First-principles data

C₁₀H₄N₂S₂ [#14], +1% isotropic strain within the (010) plane; r2SCAN+rVV10; conduction-band effective mass: 2.36 m0
fcc elemental rhodium; TPSS; cell volume per atom: 13.7 Å³/atom; vs measured: volume = 13.75 Å³/atom (diffraction)